Calculated properties

When trigonal SrCa3Al2Si6 (strontium calcium aluminum silicide) [P-3m1] is calculated with linear response in r2SCAN, the electron-phonon coupling constant λ is 0.63.
We ran r²SCAN on hexagonal Ti2Nb3W5Si8N22 [P-6m2] and found that its atomic volume is 10.4 Å³ per atom.
When ScWB4 [Pbam] is calculated with Meep, on r2SCAN with the gap of HSE06, the polarization contrast ratio of the wire grid at a wavelength of 248 nm is 34.1 dB and the TM transmittance of the wire grid at 248 nm is 44 %.
When ScAsSe3 [Pnma] (temperature: 300) is calculated with Boltzmann equation in r2SCAN+rVV10, the r2SCAN BTE lattice thermal conductivity at 300 K, averaged over x, y and z is 3.96 W/(m·K), the minimum over directions of the lattice thermal conductivity (LTC) at 300 K using r²SCAN with a dispersion correction is 1.59 W/(m·K), the ratio of the largest to the smallest principal lattice thermal conductivity at 300 K in r2SCAN with van der Waals interactions is 4.9, the mean relative phonon linewidth at 300 K (dispersion-corrected r2SCAN) is 1.5 % and the fraction of the phonon thermal conductivity carried by interband tunneling at 300 K (r2SCAN BTE) is 3.82 %.
We ran r²SCAN on hexagonal GaN (gallium nitride) [P63cm] and found that its formation energy from the elements is -0.37 eV/atom. Measurements on GaN (P63mc) find a formation enthalpy of -160 kJ/mol, or -0.85 eV/atom.
When cubic intermetallic Ni3Ga4 [Ia-3d] is calculated with r²SCAN, the atomic volume is 13.0 Å³ per atom. Experiment gives it a volume of 13.27 Å³/atom (diffraction).
We ran r2SCAN+rVV10 on α-TiNI and found that its atomic volume is 20.8 Å³ per atom. In the lab, it shows a volume of 20.68 Å³/atom (diffraction).
When an orthorhombic La4Al4Ge6Si12O13(105) slab [Immm] is calculated with r²SCAN (remark: may be polar), the surface energy γ is 1.66 J/m².
When Ca3FeN3 [P63/m] is calculated with r²SCAN, the maximum local moment m_max is 1.90 Bohr magnetons, the magnetization is 0.00 T and the energy gain of the FM state over the most stable alternative spin configuration is -64 meV per magnetic atom.
We ran r2SCAN+rVV10 on rhombohedral In3SnO6 (indium tin oxide) [R-3] and found that its formation energy from the elements is -1.82 eV/atom.
When a zinc-blende Sn0.5Ge0.5(110) slab is calculated with r²SCAN, the work function φ is 4.62 eV.
We ran r2SCAN+U+rVV10 on trigonal AlTiCl6 (aluminum titanium chloride) [P-31m] and found that its maximum local moment m_max is 0.81 Bohr magnetons, its magnetization is 0.00 T and its energy gain of the FM state over the most stable alternative spin configuration is -6 meV per magnetic atom.
When orthorhombic LaYSnTe7 (lanthanum yttrium tin telluride) [Amm2] is calculated with optB86b-vdW, the density is 6.51 g/cm³, the formation energy ΔE_cp relative to the most competing phases is 40 meV atom⁻¹ and the total DOS at the Fermi energy is 0.34 per eV per atom.
We ran PBE0 on trigonal FeAlBP3O12 [P-3] and found that its calculated direct gap E_g^dir is 5.03 eV, its density is 3.10 g/cm³ and its formation energy ΔE_cp relative to the most competing phases is 22 meV atom⁻¹.
When a tetragonal intermetallic MnNi4Be3(111) slab [P4/mmm] is calculated with r²SCAN, the surface energy γ is 2.66 J/m².
When monoclinic Ge9O3N10 [P21/m] (temperature: 300) is calculated with r²SCAN, the maximum directional lattice thermal conductivity at 300 K from the Boltzmann transport equation with r2SCAN is 47.68 W/(m·K), the isotope-pure κ_ph at T = 300 K, averaged over directions (BTE, r2SCAN) is 23.55 W/(m·K), the Γ_4ph/Γ_total of heat-carrying phonons at 300 K (r2SCAN, BTE) is 7.3 %, the Λ_50 at 300 K (phonon BTE, r2SCAN) is 63.5 nm, the BTE-calculated LTC along the a axis at 300 K using r2SCAN is 9.65 W/(m·K) and the b-axis lattice thermal conductivity at 300 K from the Boltzmann transport equation with r2SCAN is 47.68 W/(m·K).
We ran r2SCAN+rVV10 on cubic Zn4P2Te [Fd-3m] and found that its formation energy from the elements is -0.25 eV/atom.
We ran HSE06 on polar orthorhombic HfO2 [Pca21] and found that its magnetization M is 0.00 μB per atom.
When hexagonal intermetallic NaHg8 [P6/mmm] is calculated with r²SCAN, the magnetization M is 0.00 μB per atom.
When orthorhombic Ba3Bi2O (barium bismuth oxide) [Cmcm] is calculated with r2SCAN+rVV10, the transparency bandwidth above the lowest plasmon energy is 0.00 eV, the hyperbolic bandwidth is 1.58 eV, the chroma is 6, the color coordinate L* is 58, the a* value is 5 and the yellowness (b*) is -3.
We ran r²SCAN on Ca2YC6 [C2/m] and found that its density is 2.96 g/cm³, its formation energy ΔE_cp relative to the most competing phases is 75 meV atom⁻¹, its E_coh is 6.21 eV/atom and its total DOS at the Fermi energy is 0.11 per eV per atom.
When Ca2(BO3)Cl [P21/c] is calculated with HSE06, the calculated electronic band gap is 6.34 eV.
When a tetragonal ordered Mg0.2Cd0.8Cu(121) slab [P4/m] is calculated with r²SCAN, the work function φ is 4.39 eV.
We ran r2SCAN+rVV10 on rhombohedral Li6La5Se8 (lithium lanthanum selenide) [R-3m] and found that its magnetization M is 0.00 μB per atom.
We ran r2SCAN+rVV10 on the (001) surface of Zr11Sn2Te3 [F222] and found that its surface energy γ is 1.52 J/m².
When tetragonal Hg4ZnAs2Cl4 [I-4] is calculated with r2SCAN+rVV10, the atomic volume is 32.6 Å³ per atom.
We ran r2SCAN+rVV10 on trigonal InSbSe [P3m1] and found that its magnetization M is 0.00 μB per atom.
When the (10-1) surface of monoclinic AgZnF5 (silver zinc fluoride) [C2/c] is calculated with r²SCAN, the surface energy γ is 0.42 J/m².
When orthorhombic NdBiTeO6 [P212121] (temperature: 300, mass of: Nd, mass: 45.0) is calculated with Boltzmann equation in r2SCAN, with Nd's mass set to 45, the relative coherence contribution to the lattice thermal conductivity at 300 K (BTE, r2SCAN, one element's mass changed) is 22.78 %, the r2SCAN BTE 4ph share of heat-carrying phonon scattering at T = 300 K with mass substitution on one element is 7.8 %, the κ-weighted median phonon MFP at 300 K with mass substitution on one element (Boltzmann transport, r2SCAN meta-GGA) is 34.9 nm, the lattice thermal conductivity along the a axis at 300 K from the Boltzmann transport equation in r2SCAN with the atomic mass of one element changed is 1.88 W/(m·K), the κ_L along b at 300 K (r2SCAN, phonon BTE, modified mass for one element) is 1.79 W/(m·K) and the κ_ph ∥ c (300 K, phonon BTE, DFT-r2SCAN, modified mass for one element) is 1.87 W/(m·K).
When the (203) surface of CaAg4Al8Si [P4mm] is calculated with r²SCAN, the surface energy γ is 1.11 J/m².
We ran Boltzmann equation in PET-MAD, on a structure that the potential relaxed and DFT didn't on Ba3Lu2O6 [R-3c] (temperature: 300) and found that its coherence fraction κ_C/κ_L at 300 K (MLIP, BTE) is 15.95 %, its four-phonon scattering rate normalized to the total rate for heat-carrying phonons at 300 K (BTE with MLP force constants) is 11.2 %, its MLIP-BTE mean free path Λ_50 at 50% thermal conductivity accumulation at 300 K is 16.1 nm, its lattice thermal conductivity along the a axis at 300 K from the Boltzmann transport equation with a machine learning interatomic potential is 2.27 W/(m·K), its MLIP-BTE κ_l ∥ b at 300 K is 2.27 W/(m·K) and its κ_ph ∥ c (300 K, BTE, ML potential) is 4.60 W/(m·K).
When orthorhombic CaGeN2 [P212121] is calculated with r2SCAN+U, the density is 4.48 g/cm³ and the formation energy ΔE_cp relative to the most competing phases is 6 meV atom⁻¹.